| Crystal | Space group | Case | experimental value | Method | Remark | Result |
|---|---|---|---|---|---|---|
| Ag2 Cu1 Mo2 | I4mm, No. 107 | under an applied pressure of 8 GPa | - | r²SCAN+SOC | - | volume 14.6 Å³/atom |
| In7 Pb1 Sn1 | P312, No. 149 | - | - | OFR2 | - | density of states within about 0.4 eV of the Fermi level 0.450 states/eV per atom; energy of mixing from In7Sn2 and In7Pb2 in the P-31m structure 2.097 meV/atom |
| Al4 Mg1 Y1 | F-43m, No. 216 | - | - | DFT (PBEsol) | without LO-TO splitting | highest zone-center phonon frequency 406 cm-1 |
| rubidium aluminum molybdate | P-3m1, No. 164 | - | - | HSE12s | - | calculated band gap 5.63 eV |
| Ca3Al2As4 | C2/c | - | - | hybrid DFT (HSE06) | - | calculated band gap 1.72 eV |
| Al3 Co1 Mn2 | P4/mmm, No. 123 | - | - | r²SCAN+SOC | - | net magnetic moment 0.87 μB/atom |
| S2 Se2 Te1 Zn5 | R3m, No. 160 | - | - | r²SCAN50 | - | calculated band gap 3.70 eV |
| Ba1 In1 Pd1 Si2 | I4mm, No. 107 | - | - | DFT (PBEsol) | - | bulk modulus 77 GPa |
| Ga1 In1 N6 Y4 | P2/m, No. 10 | - | - | PET-OMat-S (machine-learned potential) | - | volume 13.6 Å³/atom |
| Co2 Cu1 Ta2 V1 | C2/m, No. 12 | - | - | DFT (PBEsol) | - | formation energy -0.16 eV/atom |
| Al2 As3 Bi1 Ga2 | Cmm2, No. 35 | - | - | DFT (PBEsol) | - | formation energy -0.21 eV/atom |
| ordered CaS0.5Te0.5 | R-3m, No. 166 | - | - | DFT (r2SCAN) | - | volume 27.6 Å³/atom |
| fcc platinum | - | uniaxial strain ε = +1% along [001] | unstrained Pt (fcc, Fm-3m): resistivity = 9.83 μΩ cm (273 K) | DFT (PBEsol) | - | phonon-limited resistivity at 300 K 7.9 μΩ cm |
| NaCl-type barium oxide | - | under an applied pressure of 4 GPa | - | DFT (PBEsol) | - | volume 19.7 Å³/atom |
| O5 S1 Sc2 Sr3 | P4/mmm, No. 123 | - | - | MACE-MPA-0 (machine-learned potential) | - | formation energy -3.08 eV/atom |
| TiZrSnS6 | Cm | -1.6% biaxial strain in the (001) plane | - | r²SCAN+D3(BJ) | without LO-TO splitting | highest zone-center phonon frequency 367 cm-1 |
| Al2 S2 Se1 | I4_1md, No. 109 | - | - | DFT (LDA) | - | bulk modulus 31 GPa |
| Al3 As2 P1 | P3m1, No. 156 | under an applied pressure of 6 GPa | - | rSCAN | - | calculated band gap 1.60 eV |
| ordered Mg0.5Cd0.5O | R3m, No. 160 | - | - | DFT (PBEsol) | without LO-TO splitting | highest zone-center phonon frequency 549 cm-1 |
| Y1 Zr3 | Pmm2, No. 25 | - | - | hybrid DFT (HSE06) | doubtful: it includes the strain energy of another functional's geometry | formation energy 0.07 eV/atom |
| HHgCl3 | P-1 | at 3 GPa | - | rVV10 | - | calculated smallest direct gap 2.212 eV |
| scandium aluminate | P2_1/m, No. 11 | - | ScAlO3 (Pnma): volume = 9.30 Å³/atom (293 K, diffraction) | DFT (PBEsol) | - | volume 11.8 Å³/atom |
| Mo3 Nb1 Ti1 | R3m, No. 160 | - | - | hybrid DFT (HSE06) | without LO-TO splitting | highest zone-center phonon frequency 275 cm-1 |
| Bi1 K2 Sc1 Te4 | P2/m, No. 10 | - | - | PET-MAD-S 1.6 (machine-learned potential) | - | bulk modulus 29 GPa |
| Al3 Cu1 Ti2 | R-3m, No. 166 | +1.5% (11-20) biaxial strain | - | hybrid DFT (HSE06) | without LO-TO splitting | highest zone-center phonon frequency 515 cm-1 |
| Be1 Mn1 O4 Zn2 | I-42m, No. 121 | in the MgBeZn2O4 lattice | - | DFT (r2SCAN) | without LO-TO splitting | highest zone-center phonon frequency 691 cm-1 |
| Al1 As1 Ga3 N3 | Pm, No. 6 | +2.4% (001) biaxial strain | - | DFT (r2SCAN) | - | lattice constant a 5.608 Å; lattice constant b 3.433 Å; lattice constant c 5.796 Å; density 5.255 g/cm³; mean distance to the nearest neighbour 2.028 Å; shortest distance from As to its first shell of neighbours 2.292 Å |
| As2 Ga3 In1 P2 | R3m, No. 160 | [0001], [1-100] shear strain component = +3.38% | - | DFT (PBEsol) | - | energy relative to the unstrained cell 2.945 meV/atom; shear stress 1.243 GPa |
| calcium peroxide | Pna2_1, No. 33 | -3% (001) biaxial strain | - | DFT (PBEsol) | - | static dielectric constant 9.5 |
| Nb1 O6 Ta2 W1 | R3, No. 146 | - | - | DFT (PBEsol) | - | calculated band gap 0.00 eV |
| As6 Ga5 In3 P2 | R3m, No. 160 | [1-100], [0001] shear strain component = +1.2% | - | PET-OMAD-S (machine-learned potential) | - | energy relative to the unstrained cell 0.310 meV/atom; shear stress 0.332 GPa |
| Ag1 Cu1 Se3 Si1 Te1 Zn1 | P1, No. 1 | - | - | PET-OMat-S (machine-learned potential) | - | formation energy -0.31 eV/atom |